Calculated properties

At the PBE level, cubic Gd1 Pd3 in Pm-3m shows a magnetization M of 1.82 μ_B/atom. In the lab, Gd1 Pd3 (Pm-3m) shows a saturation moment per atom of 1.75 μB (cubic AuCu3 type, 1.8 K, isothermal magnetisation).
At the LDA level, a sheet of ordered ZrVS1.5Se2.5 shows a magnetization M of 0.08 μ_B/atom.